ZrNbAs (I4/mmm, tetragonal) by HSE06 => lowest optical phonon frequency at Γ (imaginary shown as negative) 118.1 1/cm
ZrTa2C (C2/m, monoclinic) by TM => DOS within ~0.4 eV of E_F 0.532 states/eV per atom
Rb2GeF4Br2 (I4/mmm, tetragonal), +1.5% biaxial strain in the (100) plane by PBEsol (remark: without LO-TO splitting) => top zone-centre optical mode 552 1/cm
MgPt2In (I4/mmm, tetragonal), +3% biaxial strain in the (001) plane, other dimensions held by PBEsol => DOS within ~0.2 eV of E_F 0.372 states/eV per atom, average Fermi velocity 7.370 10⁵ m/s, strain energy per atom 28.70 meV per atom, avg. in-plane stress (+ = tension) 8.578 GPa
In6GaPAs6 (R3m, rhombohedral) by r2SCAN+D3(BJ)-ATM => E_form -0.4 eV atom⁻¹
Ta3Zn (Pm-3n) by WC => DOS within ~0.2 eV of E_F 1.285 states/eV per atom
YHfIn2 (P4/mmm, tetragonal) by r²SCAN => resistivity–mean free path product in the basal plane 18.58 10⁻¹⁶ Ω m², c-axis resistivity–mean free path product 11.09 10⁻¹⁶ Ω m²
gurimite (Ba3V2O8), -1.5% biaxial strain in the (0001) plane by HSE06 => volume 16 Å^3/atom [measured: unstrained Ba3V2O8 (R-3m): volume 15.79 Å³/atom (diffraction)]
HfSn2S6 (R-3, rhombohedral) by r2SCAN+rVV10 => volume 23 Å^3/atom
AgHfPd (P4/nmm, tetragonal) by PBEsol (remark: without LO-TO splitting) => top zone-centre optical mode 170 1/cm
TaIr5 (Cmmm, orthorhombic), -0.75% biaxial strain in the (001) plane by r2SCAN+rVV10+SOC => DOS within ~0.2 eV of E_F 0.549 states/eV per atom, strain energy per atom 3.380 meV per atom, avg. in-plane stress (+ = tension) -4.941 GPa
CdTlPSe (R3m, rhombohedral) by PBEsol => C44 16.63 GPa, Poisson's ratio ν_H in the Hill approximation 0.332, longitudinal sound velocity v_l (polycrystalline) 3.535 km s⁻¹, aggregate shear-wave velocity V_S 1.772 km s⁻¹, elastic Debye temperature θ_D 195.6 K
YCu2P2 (P-3m1) by PBEsol (remark: without LO-TO splitting) => top zone-centre optical mode 332 1/cm
TiTaSi (I4/mmm) by r²SCAN => volume 17 Å^3/atom
PtRhB2 (I-4m2), at 1.5 GPa by PET-MAD-S 1.6 (machine-learned potential) (remark: without LO-TO splitting) => top zone-centre optical mode 849 1/cm
Cd2Hg4STe5 (P3m1, trigonal), +1% uniaxial strain along [1-100] by r²SCAN => strain energy per atom 0.283 meV per atom, uniaxial stress σ (positive in tension) 0.316 GPa